hybrid DFT (HSE06) predicts that IBr in Cmcm, #63 has a calculated direct band gap of 2.28 eV. hybrid DFT (HSE06) gives HgPb<sub>2</sub>O<sub>2</sub>Cl<sub>2</sub> in C2/m, #12 a calculated direct band gap of 3.34 eV. hybrid DFT (HSE06) predicts that RbLaO2 in R-3m has a calculated direct band gap of 4.85 eV, a crystallographic density D<sub>x</sub> of 5.39 g cm⁻³ and an energy relative to competing phases of -89 meV atom⁻¹. DFT (r2SCAN) predicts that MgVO<sub>6</sub>P in P1, #1 has a calculated direct band gap of 2.72 eV. hybrid DFT (HSE06) predicts that Tl<sub>3</sub>AsTe<sub>3</sub> in R3m, #160 has a calculated direct band gap of 0.45 eV and a calculated E<sub>g</sub>^SOC of 0.17 eV. hybrid DFT (HSE06) predicts that PbClF in P31m, #157 has a calculated direct band gap of 4.46 eV. When PbClF (P4/nmm) is measured, the band gap is 5.2 eV (single crystal, reflection spectroscopy). hybrid DFT (HSE06) gives Ti<sub>2</sub>MgCaO<sub>6</sub> in P2<sub>1</sub>/m, #11 a calculated direct band gap of 3.82 eV. hybrid DFT (HSE06) gives TaMg<sub>2</sub>N<sub>3</sub> in Cmc2<sub>1</sub>, #36 a calculated direct band gap of 4.33 eV. hybrid DFT (HSE06) predicts that α-CrHgO<sub>4</sub> has a calculated direct band gap of 2.77 eV. hybrid DFT (HSE06) gives LaSbO<sub>4</sub> in C2/c, #15 a calculated direct band gap of 4.44 eV. hybrid DFT (HSE06) predicts that BeP2N4 in Fd-3m has a calculated direct band gap of 5.20 eV. hybrid DFT (HSE06) predicts that BeNH in P4/nmm, #129 has a calculated direct band gap of 4.68 eV. hybrid DFT (HSE06) gives Pb<sub>2</sub>NaSbTe<sub>4</sub> in P2/m, #10 a calculated direct band gap of 0.38 eV. DFT (r2SCAN) predicts that ThSrN<sub>2</sub> in R-3m, #166 has a calculated direct band gap of 1.23 eV. hybrid DFT (HSE06) predicts that AuRbF<sub>2</sub> in R-3m, #166 has a calculated direct band gap of 5.39 eV. hybrid DFT (HSE06) gives BaNa<sub>2</sub>Rb<sub>2</sub>P<sub>2</sub> in P2<sub>1</sub>/m, #11 a calculated direct band gap of 1.47 eV.